Task: estimate the SG4 result for CrCu2 in I4/mmm (remark: not the ground state; doubtful; without LO-TO splitting).
Answer: top optical phonon 273 cm⁻¹

Q: What does OFR2 give for Ni3CuAl3 in R3m?
A: The density of states within about 0.2 eV of the Fermi level is 0.926 states/eV per atom.

Task: estimate the HSE result for PtAg$_{3}$ in Pm$\bar{3}$m ([001]–[110] shear strain: +1.2%).
Answer: calculated band gap 0.00 eV

Task: estimate the r²SCAN result for CrV2MoO6 in R3 (-2.4% biaxial strain in the (0001) plane) (remark: doubtful).
Answer: net moment 0.08 μB per atom

Q: What does GGA-PBEsol give for Ti$_{2}$MoN$_{3}$ in Immm (under an applied pressure of 6 GPa)?
A: The density of states within about 0.2 eV of the Fermi level is 0.439 states/eV per atom.

Task: estimate the r²SCAN result for Ca3LuNP2 in Immm.
Answer: density 4.061 g/cm³, mean distance to the nearest neighbour 2.523 Å, lattice constant a 4.522 Å, lattice constant b 4.532 Å, lattice constant c 14.81 Å and mean distance from the Lu site to its 2 nearest neighbours 2.261 Å

Task: estimate the GGA-PBEsol result for Ca$_{3}$ZnO in Pm$\bar{3}$m (biaxially strained by -2% in the (110) plane).
Answer: density of states within about 0.2 eV of the Fermi level 0.694 states/eV per atom, energy relative to the unstrained cell 6.007 meV/atom and mean in-plane stress, positive in tension -2.264 GPa

Q: What does GGA-PBEsol give for Mn2Ir3Ge in P63/mmc (remark: not the ground state)?
A: The bulk modulus is 208 GPa.

Q: What does GGA-PBEsol give for GdCoAl$_{2}$ in Cmmm?
A: The calculated band gap is 0.00 eV.

Q: What does DD-RSH-CAM give for Be2SSe in I-42d (-1% biaxial strain in the (100) plane)?
A: The calculated band gap is 4.01 eV.

Q: What does r²SCAN give for Ta$_{3}$Nb$_{2}$Fe in Cmmm (FM ordering)?
A: The calculated band gap is 0.00 eV.

Q: What does HSE06+D3(BJ) give for Sn$_{3}$S$_{3}$Se$_{2}$Te in P3m1 (biaxially strained by -0.8% in the (0001) plane) (remark: doubtful: the average over energy may be far from the value at the Fermi level itself, and can even change the other way)?
A: The density of states within about 0.2 eV of the Fermi level is 0.096 states/eV per atom.

Q: What does SevenNet-0 (machine-learned potential) give for UAg$_{2}$ in Cmcm?
A: The lowest optical phonon at the zone centre (negative if imaginary) is 35.05 cm⁻¹.

Task: estimate the HSE06+D3 result for C$_{7}$H$_{6}$N$_{2}$ in P2$_{1}$.
Answer: mean electron mass 2.69 electron masses

Task: estimate the GGA-PBEsol result for CoNiPt2 in P-6m2 (on the lattice of CoNiCu2).
Answer: net moment 0.70 μB per atom

Task: estimate the MACE-MPA-0 (machine-learned potential) result for WCo4Pt in F-43m.
Answer: longitudinal speed of sound in a polycrystal 5.422 km/s, transverse speed of sound in a polycrystal 2.811 km/s and elastic Debye temperature 408.2 K

Experimentally, CaTiO3 (Pnma) has a shear modulus of 104 GPa (perovskite, isotropic aggregate), a Poisson's ratio of 0.25 (perovskite), a longitudinal speed of sound of 8.84 km/s (perovskite, isotropic aggregate) and a transverse speed of sound of 5.07 km/s (perovskite, isotropic aggregate).
Task: estimate the r²SCAN result for orthorhombic calcium titanium trioxide.
Answer: shear modulus (Hill average) 112.9 GPa, Young's modulus (Hill average) 282.9 GPa, Poisson's ratio (Hill average) 0.253, longitudinal speed of sound in a polycrystal 9.180 km/s and transverse speed of sound in a polycrystal 5.278 km/s

Q: What does r²SCAN+rVV10 give for Hf$_{4}$WS$_{4}$Se$_{6}$ in P3m1 (remark: doubtful: the average over energy may be far from the value at the Fermi level itself, and can even change the other way)?
A: The density of states within about 0.4 eV of the Fermi level is 0.204 states/eV per atom.

Experimentally, unstrained SrWO4 (scheelite, I41/a) has a bulk modulus of 63 GPa (powder, ADXRD in diamond-anvil cell).
Q: What does HSE give for strontium tungsten oxide (SrWO$_{4}$) in I4$_{1}$/amd (cell parameters taken from BaWO$_{4}$)?
A: The bulk modulus is 28 GPa.

Q: What does GW (G0W0 from r²SCAN) give for C$_{8}$H$_{8}$OS$_{2}$ in P$\bar{1}$ (remark: doubtful: the cell may not be fully relaxed)?
A: The calculated band gap is 3.96 eV.

Q: What does LDA give for Cs$_{2}$BaPb$_{2}$Te$_{4}$ in C2/m ([001]–[010] shear strain: +2.4%) (remark: doubtful)?
A: The hole mass (harmonic mean over directions) is 0.910 m_e.

Q: What does HSE give for Ag2CoI4 in P-42m (spins up-up-down)?
A: The largest spin moment on one atom is 2.617 μB and the energy relative to the parallel start is -1.255 meV per Co atom.

Task: estimate the r²SCAN result for Ti$_{5}$Mo$_{3}$C$_{2}$N$_{2}$ in C2.
Answer: shortest distance from N to its first shell of neighbours 2.030 Å and longest distance from N to its first shell of neighbours 2.160 Å

Q: What does SCAN give for Y$_{2}$C$_{3}$N$_{6}$ in C2/m (biaxially strained by -2.4% in the (001) plane)?
A: The mean electron mass is 0.79 electron masses.

Q: What does SevenNet-l3i5 (machine-learned potential) give for Ga$_{3}$Al$_{2}$N$_{3}$Sb$_{2}$ in Cm?
A: The lowest optical phonon at the zone centre (negative if imaginary) is 36.03 cm⁻¹.

Q: What does r²SCAN give for CdHgZnTe$_{3}$ in I4mm (under an applied pressure of 1 GPa)?
A: The calculated band gap is 0.00 eV.

Q: What does HSE give for MgPb3S2SeTe in I4mm (-0.8% uniaxial strain along [110])?
A: The calculated band gap is 1.23 eV.

Q: What does LAK give for molybdenum(IV) oxide (MoO$_{2}$) in Pa$\bar{3}$?
A: The net moment is 0.67 μB per atom.

Task: estimate the r²SCAN result for In$_{3}$Al$_{2}$P$_{3}$As$_{2}$ in Cm.
Answer: energy of formation -0.49 eV per atom

Task: estimate the BEEF-vdW result for TiAlCu3 in R3m (R3m order with 50% unlike pairs).
Answer: density of states within about 0.4 eV of the Fermi level 0.485 states/eV per atom

Q: What does PET-OMat-S (machine-learned potential) give for CoPd4Zn in P4/mmm?
A: The bulk modulus is 154 GPa.

Task: estimate the LDA result for Ba$_{2}$Mo$_{2}$NO$_{5}$ in P4/mmm.
Answer: calculated band gap 0.00 eV